Simulation summary

Hf2NbN3 (P-3m1), +3% uniaxial strain along [0001] / DFT (PBEsol) (remark: doubtful) / E_strain: 10.05 meV/atom
SrPbZr2O6 (No. 121), -1.5% (001) biaxial strain / mBJ / CBM effective mass: 0.84 m₀
GaN, two-dimensional (2D) nanosheet / DFT (PBEsol) / E_vac − E_VBM: 5.41 eV
CoNbMo2O10 (No. 99) / optB88-vdW / magnetization M: 0.29 μ_B/atom
Pb2TiNbO6 (No. 123) / SevenNet-l3i5 (machine-learned potential) / lowest ω_opt(Γ) (< 0 if imaginary): -39.26 cm-1
CoAl3 (Pm-3m) / SevenNet-l3i5 (machine-learned potential) (remark: without LO-TO splitting) / highest-frequency Γ mode without LO–TO splitting: 417 cm-1
Fe2SiO4 (I-42m) / DFT-LDA (remark: not the ground state) / electronic DOS in a window of about ±0.2 eV centered on the Fermi energy: 0.731 states/eV per atom / spin polarization around the Fermi energy: -81.05 % / max. atomic spin moment m_s: 3.475 μ_B [experimental value: Fe2SiO4 (olivine, Pnma): ordered moment = 4.27 μB (for Fe, 40 K, neutron powder diffraction)]
SrIrCd4 (No. 51) / DFT (r2SCAN) (remark: doubtful: it includes the strain energy of another functional's geometry) / formation energy per atom: -0.21 eV/atom
fluorite TiO2 (Fm-3m) / GW (G₀W₀@PBE) / computed smallest valence-to-conduction band gap at the same k-point: 3.002 eV [experimental value: TiO2 (anatase, I41/amd): smallest direct gap = 3.5 eV]
ZnIn2S4, two-dimensional (2D) nanosheet, uniaxial strain of -1.5% parallel to the shortest primitive vector / PET-OMat-S (machine-learned potential) / E_strain: 1.190 meV/atom / uniaxial stress as force per unit width (positive for tension): -1.367 N/m
Ga3AlAs2P2 (No. 8) / PBE+D4 / formation energy per atom: -0.41 eV/atom
GaSe, two-dimensional (2D) nanosheet / revPBE / E_vac − E_VBM: 5.71 eV
Na2PtH4 (I4/mmm) / DFT (PBE) / hole effective mass (harmonic mean over directions): 2.181 m₀
ZrTa3Si4 (No. 36) / DFT (r2SCAN) / formation energy per atom: -0.54 eV/atom
diamond (C) / PET-OMat-S+D3(BJ) (machine-learned potential) / V/N: 5.6 Å^3/atom [experimental value: volume = 5.67 Å³/atom (303 K, diffraction)]
B1 LiH / DFT (PBEsol) / computed smallest valence-to-conduction band gap at the same k-point: 2.755 eV
ZnGeN2 (P3m1) / revPBE+D3(BJ) / incompressibility: 141 GPa
AuIn4 (No. 68), sheared by +1.5% between the [001] and [010] axes / MACE-MPA-0 (machine-learned potential) / E_strain: 0.046 meV/atom / shear stress τ: 0.037 GPa
SnO2, two-dimensional (2D) nanosheet, uniaxial strain of +2% in the sheet plane, transverse to the shortest primitive vector, no Poisson relaxation / DFT (PBE) / CBM effective mass: 0.35 m₀
Fe2PtNi (No. 25), -1.5% (010) biaxial strain, out-of-plane dimension fixed / DFT (PBEsol) / magnetization M: 1.52 μ_B/atom
Co4B3 (No. 15) / DFT (PBEsol) / magnetization M: 0.13 μ_B/atom
BAlP2 (P3m1) / PET-OMat-S (machine-learned potential) / incompressibility: 101 GPa
ordered Sc2Se1.5Te1.5 (No. 12) / DFT-LDA / V/N: 25.7 Å^3/atom
KLaIrO4 (No. 107) / DFT (PBEsol) / electronic DOS in a window of about ±0.2 eV centered on the Fermi energy: 0.541 states/eV per atom
PbHf3C2Ge2 (No. 35) / DFT (PBEsol) / electronic DOS in a window of about ±0.2 eV centered on the Fermi energy: 0.587 states/eV per atom
YGaAl2N4 (No. 111) / DFT (r2SCAN) / computed energy band gap: 2.30 eV
Pt4S3Se3Te2 (No. 6), ε_[010] = -0.8%, uniaxial / PET-OMat-S (machine-learned potential) (remark: doubtful: it relaxed to a cell whose proportions differ from the given one's by over 8%) / E_strain: 0.376 meV/atom / σ_uniaxial (tensile > 0): -0.682 GPa
β-WSi2, +2.4% (0001) biaxial strain / DFT-LDA / computed energy band gap: 0.00 eV [experimental value: WSi2 (hexagonal, P6222): band gap = 0.4 eV (film, resistivity vs temperature)]
calcite-type SrCO3, ε_[1-100] = -1.5%, uniaxial / DFT (r2SCAN) / average lateral strain: 0.640 %
YGaAlN3 (No. 8), sheared by +1.5% between the [001] and [100] axes / HSE06@PBE / computed smallest valence-to-conduction band gap at the same k-point: 3.773 eV
AlYO3 (No. 156) / SevenNet-l3i5 (machine-learned potential) (remark: without LO-TO splitting) / highest-frequency Γ mode without LO–TO splitting: 743 cm-1
MoP (P-6m2), -1% biaxial strain in the (10-10) plane / DFT (PBE) / electronic DOS in a window of about ±0.2 eV centered on the Fermi energy: 0.408 states/eV per atom / avg. Fermi velocity v_F: 5.986 10⁵ m/s / E_strain: 4.403 meV/atom / mean in-plane stress (negative in compression): -4.700 GPa